First-principles data

According to DFT-LDA, cubic LiCrRu2(110) surface in Fm-3m, no. 225 (6.2 Å thin film) (remark: doubtful) has a work function of 4.20 eV.
At the r2SCAN meta-GGA level, orthorhombic PtCuO2(110) surface in Pmna, no. 53 (8.2 Å thin film) shows a work function of 5.09 eV.
At the DFT (PBEsol) level, tetragonal TaNbN(100) surface in P4/nmm, no. 129 (7.9 Å thin film) shows a work function of 3.72 eV.
At the DFT (PBE) level, MgZn2-type HfAl2(10-10) surface (13.6 Å thin film) shows a work function of 3.89 eV.
At the DFT (PBEsol) level, a (10-10) film of NiCdSn2 (about 7 Å thick (on the ordered crystal's own axes)) shows a work function of 4.22 eV.
According to DFT (PBE), CsCl-type TaW(110) surface (9.2 Å thin film) has a work function of 4.75 eV.
At the DFT-LDA level, tetragonal LaAlGe(110) surface in I4_1md, no. 109 (7.6 Å thin film) shows a work function of 3.79 eV.
At the DFT (PBEsol) level, the (0001) surface of TaGe2 in P6222 (13.5 Å film) shows a work function of 4.42 eV.
According to DFT-LDA, a free-standing 2D crystal of graphite (C) in P6_3/mmc, no. 194 (N = 2 layers) has a work function of 4.63 eV. As measured, C (graphene, P63/mmc) has a work function of 4.6 eV (monolayer).
According to DFT (PBE), trigonal SiAl2(10-10) surface in P-3m1, no. 164 (7.4 Å thin film) has a work function of 4.14 eV.
At the DFT (PBE) level, orthorhombic Ni2PI(100) surface in Pmn2_1, no. 31 (5.2 Å thin film) shows a work function of 5.26 eV.
At the r2SCAN meta-GGA level, tetragonal FeCoNi(100) surface in I4mm, no. 107 (3.7 Å thin film) shows a work function of 4.12 eV.